Computed values

PtF4 in Fdd2, (110) surface, 6.8 Å film by PBE → surface energy γ 0.56 J/m2
Hf2ZrMoPb2(001) slab in Immm, 15.1 Å film by PBE (remark: doubtful: it includes the strain energy of another functional's geometry) → surface energy γ 0.52 J/m2
Ga2PN in P-4m2 by PBE → crystallographic density Dx 4.795 g cm⁻³, mean NN distance 2.127 angstrom, average bond length from N to its 4 closest atoms 2.067 angstrom, average bond length from P to its 4 closest atoms 2.309 angstrom
Fe2B in I4/mcm, neutral H interstitial, 24-atom cell, B-rich by MACE-MPA-0 (machine-learned potential) → E_form 0.59 eV
Hf2VCN2 in Imm2 by PBEsol (remark: not the ground state; doubtful) → E_f -1.41 eV/atom
ordered Si0.5Ge0.5 in R-3m by PBEsol → cell volume per atom 21.4 A^3/atom
BaSr2Ti3O9 in P-3m1 by LDA → E_f -3.55 eV/atom
FeCoNi(100) slab in Imm2, 4.8 Å film by SevenNet-l3i5 (machine-learned potential) → surface energy γ 2.60 J/m2
PbSnS2(010) slab in Amm2, 4.1 Å film by rVV10 (remark: doubtful: it includes the strain energy of another functional's geometry) → surface energy γ 0.38 J/m2
ordered W0.5Mo0.5SeS in P-6m2, neutral S on the W site (S(W)), 24-atom cell by rev-vdW-DF2 → calculated maximum gap around the Fermi energy 0.218 eV, calculated HOMO-LUMO energy gap ΔEHL 0.218 eV [measured: W0.5Mo0.5SeS (alloy, P63/mmc): optical gap = 1.74 eV (nanostructure, UV-Vis absorbance)]
ordered Cd0.5Zn0.5Te in R3m by PBE → lattice constant a 4.522 angstrom, unit-cell parameter c 22.29 angstrom
W3Se5S, sheet by rev-vdW-DF2 (remark: doubtful) → electron affinity 3.87 eV
Ag2O3 in Fdd2, (010) surface, 6.5 Å film by PBE+D3 → valence band maximum below the vacuum level 6.96 eV
Ti2ReRu(110) slab in Fm-3m, 4.4 Å film by PET-OMat-S (machine-learned potential) → surface energy γ 2.54 J/m2
rock-salt MgS in Fm-3m, neutral Mg vacancy, 54-atom cell, Mg-rich by PBE+D3(BJ) (remark: doubtful: it includes the strain energy of another functional's geometry) → E_form 5.65 eV
WTiC2 in R-3m, (11-20) surface, 9.1 Å film by RPBE → work function φ 4.05 eV
CrAl3O6 in R3, neutral Al vacancy (site 3 of 3), 40-atom cell by PBE → M_tot per cell 8.999 μ_B, highest spin magnetic moment among all atomic sites 2.729 μ_B
TiSiO4(010) slab in Cmmm, 15.6 Å film by PBE+U → electron affinity 5.99 eV
HfZr2CN2 in Immm, (001) surface, 4.9 Å film by PBE → mean density of states in a window of roughly ±0.2 eV centred on EF 0.404 states/eV per atom
ordered Sn0.5Si0.5O2 in Cmmm by HSE06+D3(BJ) → calculated maximum gap around the Fermi energy 4.070 eV, calculated HOMO-LUMO energy gap ΔEHL 4.070 eV
SnGeSi2O8 in C2 by r2SCAN → electron effective mass 0.60 m_0
α-quartz GeO2(0001) slab in P3121, 7.7 Å film by HSE06 → valence band maximum below the vacuum level 9.55 eV
Ga2AlN3 in Cm, S dopant on a N site (S(N)) (site 5 of 6), 16.7% S by PBE → lattice constant a 12.38 angstrom, cell parameter along the b axis 3.264 angstrom, unit-cell parameter c 7.962 angstrom, average bond length at the dopant site (4 nearest neighbors) 2.320 angstrom, relative change in volume per atom 13.39 %
Ta2Nb2CN3(11-20) slab in P3m1, 6.0 Å film by PBE → mean NN distance 2.108 angstrom, extent of the slab's atomic coordinates along the surface normal 4.330 angstrom, smallest interatomic separation 2.025 angstrom